First-principles data

With vdW-DF2, we obtain for diphosphorus pentaselenide (P$_{2}$Se$_{5}$) (P2$_{1}$/c) a lattice constant a of 7.248 Å, a lattice constant b of 21.291 Å, a lattice constant c of 6.121 Å and a cell angle β of 114.02 degrees.

Calculations on hcp thulium with rVV10 yield a lattice constant a of 3.557 Å and a lattice constant c of 5.536 Å. When it is measured, a = 3.54, c = 5.56 Å (hcp, 298 K).

Calculations on cotunnite-type CaH2 (Pnma) with HSE yield a lattice constant a of 5.894 Å and a lattice constant b of 3.565 Å. Experimentally, it has a = 5.925, b = 3.581, c = 6.776 Å (diffraction, on the paper's own axes).

With vdW-DF2, we obtain for the Hf-Au compound Hf$_{2}$Au (I4/mmm) a lattice constant a of 3.315 Å and a lattice constant c of 11.982 Å. Experimentally, Hf2Au (I4/mmm) has a = 3.231, c = 11.606 Å (X-ray powder diffraction).